Simulation summary

HfMoTe4, sheet, +0.8% biaxial strain in its plane
functional: CHGNet 0.3.0 (machine-learned potential)
strain energy Es: 0.500 meV/atom
average in-plane stress (tensile positive): 0.253 N/m

SrFe2PbO6 (P4/mmm)
functional: PBE
formation energy per atom: -1.57 eV per atom

SbInP2 (Cm)
functional: PET-OMat-S (machine-learned potential)
remark: without LO-TO splitting
top zone-centre optical mode: 300 cm-1

Hf3Se5S, atomically thin sheet
functional: PBE
ionization potential: 5.67 eV

LuBiAl2O6 (R3), +2.4% biaxial strain in the (0001) plane, other dimensions held
functional: PBE
hole eff. mass (directional harmonic avg.): 1.771 mₑ
mean in-plane stress σ∥ (positive = tensile): 9.853 GPa

HgZnSe2 (P3m1)
functional: PBE0
computed Eg: 1.08 eV

Fe3Pt2Ni3 (Pmmm), +0.5% biaxial strain in the (010) plane
functional: EAM (force field)
V/N: 11.7 A^3/atom

WMoO6, atomically thin sheet, uniaxial strain of +0.5% parallel to the shortest primitive vector
functional: PBEsol+U
CBM effective mass: 0.35 mₑ

PbAs2S4 (Pnma)
functional: PET-MAD-S 1.6 (machine-learned potential)
V/N: 23.9 A^3/atom
lab value: volume 23.16 Å³/atom (diffraction)

RuCoNi2Si8 (Cm), +3% axial strain in the [100] direction
functional: r2SCAN
computed Eg: 0.00 eV

SnGeSSe3 (Pm), ε_biax = +1.6% in the (001) plane
functional: PBE+D3(BJ)
V/N: 23.2 A^3/atom

YNiSi (Pnma)
functional: PBE
a-axis lattice constant: 6.869 Å
length of lattice vector b: 4.160 Å
length of lattice vector c: 7.158 Å
lab value: a = 6.865, b = 4.154, c = 7.201 Å (Guinier powder X-ray diffraction, on the paper's own axes)

Ti2TaVC4 (C2/m), -3% biaxial strain in the (001) plane
functional: PBE
DOS near EF (about ±0.2 eV): 0.345 states/eV per atom

CsPbCl2Br (P4/mmm), +1.2% biaxial strain in the (100) plane
functional: PBE
V/N: 40.5 A^3/atom

Ti4Si3Ge (P2/m), +2% biaxial (100) strain at constant perpendicular cell length
functional: WC
DOS near EF (about ±0.2 eV): 0.550 states/eV per atom

Pb2Si6C7Ge (P3m1)
functional: optB88-vdW
computed Eg: 0.00 eV

GaAlN2 (Cm), Cm order with 56% unlike pairs
functional: PBEsol
formation energy per atom: -1.07 eV per atom

vacancy-ordered double perovskite Cs2SnCl6 (Fm-3m)
functional: HSEsol
computed Eg (direct): 3.942 eV
lab value: optical gap 4.39 eV (powder, UV-vis absorption edge)

hcp Tc (P63/mmc)
functional: MACE-MPA-0 (machine-learned potential)
Debye temperature from elastic wave velocities: 384.3 K
lab value: Debye temperature 411 K (A3)

LiAg2 (P-62m)
functional: MACE-MPA-0 (machine-learned potential)
formation energy per atom: -0.18 eV per atom

Hf3V2Se10 (P-3m1), ε_biax = +3% in the (0001) plane
functional: PBE+D3(BJ)
a-axis lattice constant: 3.703 Å
length of lattice vector c: 29.14 Å
ρ_calc: 6.847 g/cm^3
average nearest-neighbor distance: 2.621 Å
minimum distance from V to its nearest neighbors: 2.554 Å
maximum first-shell bond length around vanadium: 2.557 Å

Mn6AlGaC2 (Fm-3m), under uniaxial strain of +1.6% in the [111] direction, other dimensions fixed
functional: PBE
remark: doubtful
DOS near EF (about ±0.2 eV): 0.757 states/eV per atom

Co3Cu (C2/m)
functional: PBEsol
magnetic moment: 1.23 μB/atom

Ge2SSe, atomically thin sheet
functional: PBE
electron affinity χ: 3.26 eV

ZnSe (P4/nmm)
functional: PET-MAD-S 1.6 (machine-learned potential)
remark: doubtful: it includes the strain energy of another functional's geometry
formation energy per atom: -0.68 eV per atom
lab value: ZnSe (F-43m): formation enthalpy -163 kJ/mol, or -0.8447 eV/atom (298 K)

BaPd2P2 (P4/mmm), at the lattice parameters of BaPd2As2
functional: revPBE
computed Eg: 0.00 eV

La2MgIn9 (P-3m1)
functional: r²SCAN+rVV10
DOS near EF (about ±0.4 eV): 0.459 states/eV per atom

MgSr2TeO6 (P4/mmm), P = 4 GPa
functional: LDA
computed Eg: 0.00 eV

SrFeCO2 (P4/mmm), under uniaxial strain of +1.5% in the [001] direction, other dimensions fixed
functional: r²SCAN+rVV10
magnetic moment: 0.37 μB/atom

CdZnS2 (P3m1), +1% biaxial strain in the (0001) plane
functional: PET-OMat-S (machine-learned potential)
V/N: 23.4 A^3/atom

SnBiSbSe4, atomically thin sheet
functional: PBEsol
computed Eg: 0.48 eV

Ti2CN (Pmm2)
functional: WC
DOS near EF (about ±0.2 eV): 0.766 states/eV per atom
mean Fermi speed: 2.262 10⁵ m/s